Na2Mn2Si2O7 (P21/c): calculated and measured properties

Volume. Calculations give 12.81 Å³/atom with r2SCAN+U. Measurements give 12.86 Å³/atom (diffraction).